Calculated properties

Task: estimate the DFT (r2SCAN) result for Pt2NiV (I4/mmm, No. 139).
Answer: volume 14 Å³ per atom

Experimentally, SiO2 (P42/mnm) has an optical gap of 8.75 eV (single crystal, 290 K, optical absorption threshold) and a density of 4.28 g/cm³ (stishovite, calculated from X-ray cell).
Task: estimate the hybrid DFT (HSE06) result for stishovite (SiO2) (P42/mnm).
Answer: calculated least direct gap 7.77 eV and density 4.29 g/cm³

Measurements on Al2HgS4 (Fd-3m) find a density of 4.68 g/cm³ (spinel, metastable high-pressure phase, X-ray density).
Task: estimate the DFT (r2SCAN) result for spinel Al2HgS4.
Answer: density 4.64 g/cm³, energy above competing phases 19 meV/atom and cohesive energy 3.74 eV/atom

Task: estimate the r²SCAN+rVV10 result for Pd2CsSb2(105) surface (I4/mmm, No. 139) (remark: perhaps lowered by a distortion).
Answer: surface energy 0.4 J/m²

Task: estimate the r²SCAN+U result for Bi2Lu2Te2O9Cl2 (P1, No. 1).
Answer: shear modulus 29 GPa and Young's modulus 73 GPa

Q: What does r²SCAN+rVV10 give for B2SO6 (Ibam, No. 72)?
A: The energy of formation is -2.0 eV per atom.

Q: What does DFT (r2SCAN) give for bismuth dioxide (C2/c, No. 15)?
A: The energy of formation is -1.1 eV per atom.

Task: estimate the DFT (r2SCAN) result for PtLu2Si3(10-11) surface (P6/mmm, No. 191).
Answer: surface energy 1.5 J/m²

Q: What does DFT (r2SCAN) give for Ir4Sr5NaO18 (P1, No. 1)?
A: The largest atomic moment is 0.95 μB, the magnetisation is 0.00 T and the lead of parallel spins over the best other order is -49.7 meV per magnetic atom.

Q: What does DFT (r2SCAN) give for the (010) surface of NaCuTiO3 (C2/m)?
A: The surface energy is 0.6 J/m².

Q: What does DFT (r2SCAN) give for RbCuTe (Cmcm)?
A: The net moment is 0.0 μB per atom.

Task: estimate the G0W0 from r²SCAN (with r²SCAN's spin-orbit coupling added) result for chalcopyrite zinc germanium phosphide (I-42d, No. 122).
Answer: calculated excess of the least direct gap over the band gap by G0W0 with spin-orbit coupling 0.11 eV

Q: What does DFT (r2SCAN) give for Cu2W2O7 (P21/c)?
A: The density is 6.76 g/cm³, the energy above competing phases is 79 meV/atom and the cohesive energy is 5.71 eV/atom.

Experiment gives CdCu2SiS4 (orthorhombic, Pmn21) a band gap of 2.45 eV.
Q: What does hybrid DFT (HSE06) give for CdCu2SiS4 (P-1, No. 2)?
A: The calculated band gap is 2.4 eV.

Task: estimate the r²SCAN+rVV10 result for Bi4NaS7 (R-3m, No. 166).
Answer: shear modulus 16 GPa and Young's modulus 43 GPa

Q: What does DFT (r2SCAN) give for Cu2ScSi2 (I4/mmm, No. 139)?
A: The bulk modulus is 132 GPa.